DFT results

1. Ga5IrNb (P4/mmm, #123): DFT (LDA) density of states within about 0.2 eV of the Fermi level 0.476 states/eV per atom
2. 3C-Ag: rMS-RPBEl density of states within about 0.2 eV of the Fermi level 0.264 states/eV per atom, mean Fermi velocity 14.26 10⁵ m/s
3. Co4Cu4TaTi3 (Pmm2, #25): MACE-MPA-0 (machine-learned potential) lowest optical phonon at the zone centre (negative if imaginary) 67.29 cm⁻¹
4. InV3 (P4/mmm, #123): DFT-HSE06 volume 15.0 Å³/atom
5. Al11Cr4 (P-1, #2), under uniaxial strain of +2.4% in the [100] direction: DFT-PBEsol volume 14.6 Å³/atom
6. C6Mo2Si3W (P3m1, #156): LAK volume 11.7 Å³/atom
7. N3Ti2Y (I4/mmm, #139), +2% equibiaxial strain in (001), other strain components zero: DFT-PBEsol (remark: doubtful: the average over energy may be far from the value at the Fermi level itself, and can even change the other way) density of states within about 0.2 eV of the Fermi level 0.416 states/eV per atom
8. SrIrIn (Pnma): DFT (LDA) density of states within about 0.4 eV of the Fermi level 0.469 states/eV per atom
9. AlSnTa4 (I422, #97): DFT (LDA) density of states within about 0.2 eV of the Fermi level 0.726 states/eV per atom
10. CuMgRhZr (P-42m, #111): HSEsol+SOC density of states within about 0.4 eV of the Fermi level 0.496 states/eV per atom
11. Al4In2PSb5 (P3m1, #156): BEEF-vdW reflectance at 589 nm 41.07 %, refractive index at 589 nm 4.438, extinction coefficient at 589 nm 0.743, refractive index at 193 nm 0.828, extinction coefficient at 193 nm 2.153
12. Ir3MnNb2 (Cmmm, #65), parallel spin configuration: DFT-r2SCAN density of states within about 0.4 eV of the Fermi level 0.597 states/eV per atom, spin polarisation near the Fermi level -32.23 %, largest spin moment on one atom 3.311 μB
13. C14H14N4O6 (P-1), +1.5% uniaxial strain along [100]: rVV10 lowest optical phonon at the zone centre (negative if imaginary) 43.95 cm⁻¹
14. K2O4U (Cmmm, #65): GAM volume 22.0 Å³/atom; vs measured: K2O4U (I4/mmm): volume = 17.62 Å³/atom (diffraction)
15. AlInLuZr (P4mm, #99), at the lattice parameters of HfZrInAl: MVS computed band gap 0.00 eV
16. Hf15Co (Cmmm): DFT-r2SCAN density of states within about 0.4 eV of the Fermi level 1.317 states/eV per atom
17. Cs2SiZn (Cmcm, #63), biaxially strained by -2% in the (001) plane: DFT-PBEsol computed smallest direct gap 0.557 eV
18. Na3Ba3As2Bi (P-62m), at 1.5 GPa: DFT-HSE06 computed smallest direct gap 1.374 eV, hole mass (harmonic mean over directions) 0.310 m_e
19. ScRh4Al3 (Pmmm): DFT-PBEsol energy of formation -1.06 eV/atom
20. BaIO6Rh (P312, #149): MACE-MPA-0 (machine-learned potential) energy of formation -1.36 eV/atom
21. Fe7Mn (Fm-3m, #225): DFT-r2SCAN net moment 2.92 μB/atom
22. C10H12P2O4 (P-1, #2), under 1 GPa: HSEsol computed smallest direct gap 4.535 eV
23. AgCd2AlTe4 (I-42m): DFT (LDA) bulk modulus 51 GPa
24. GaRh8 (I4/mmm, #139): PET-OMat-S (machine-learned potential) (remark: without LO-TO splitting) top optical phonon 209 cm-1